DFT results

## sphalerite (ZnS)
LDA results
remark: doubtful: it includes the strain energy of another functional's geometry
relative energy E<sub>rel</sub> (reference: P63/mmc structure): -278.8 meV/atom

## AuAlTi<sub>2</sub>O<sub>6</sub> [Pmm2, No. 25]
PBEsol results
mean atomic volume: 13.6 Å3/atom

## Cs₂NaBiI₆ [Fm3̄m]
GLLB-SC results
computed lowest direct bandgap: 4.258 eV

## PtNiGe<sub>2</sub> [P2<sub>1</sub>/m, No. 11], (001)-plane biaxial strain: -1%
SCAN results
mean atomic volume: 14.4 Å3/atom

## Li2RhGa [F-43m], +3% biaxial strain in the (001) plane
PET-OMat-S (machine-learned potential) results
mean atomic volume: 13.8 Å3/atom
measured: unstrained Li2RhGa (F-43m): volume 13.72 Å³/atom (diffraction)

## AlSc<sub>2</sub>N<sub>3</sub> [Immm, No. 71], under an applied pressure of 6 GPa
PBE results
unit-cell edge length a: 3.059 Å
cell parameter along the b axis: 4.420 Å
unit-cell edge length c: 9.158 Å
volumetric mass density: 4.262 g cm⁻³
⟨d<sub>NN</sub>⟩: 2.124 Å
average Al-site bond length (6 nearest neighbors): 2.128 Å

## Mg<sub>6</sub>Zn<sub>2</sub>CN [P4/mmm, No. 123]
WC results
DOS near E<sub>F</sub> (about ±0.2 eV): 0.332 states/eV per atom

## PdSn [Pnma, No. 62]
TPSS results
DOS near E<sub>F</sub> (about ±0.2 eV): 0.234 states/eV per atom

## Li<sub>7</sub>Mg [P-6m2, No. 187], +2.4% biaxial strain in (0001), no Poisson relaxation
LDA results
remark: doubtful: the k-mesh, or the interpolation on it, may be too coarse
elastic strain energy: 2.320 meV/atom
average in-plane stress (σ<sub>xx</sub> + σ<sub>yy</sub>)/2 (tensile > 0): 0.967 GPa

## HgMgSeTe [Pmm2, No. 25]
PBE results
volumetric mass density: 5.598 g cm⁻³
⟨d<sub>NN</sub>⟩: 2.699 Å
unit-cell edge length a: 4.518 Å
cell parameter along the b axis: 4.522 Å
unit-cell edge length c: 6.264 Å
average Mg-site bond length (4 nearest neighbors): 2.710 Å

## BaCaMn<sub>2</sub>O<sub>6</sub> [P-6m2, No. 187]
LDA results
largest local spin magnetic moment μ<sub>spin</sub>: 2.545 μB

## Ge2Bi2Te5 [Cm], +2% biaxial strain in the (010) plane, other dimensions held
LDA results
remark: doubtful: the gap is so narrow that the bands may be inverted
average electron effective mass: 0.19 m0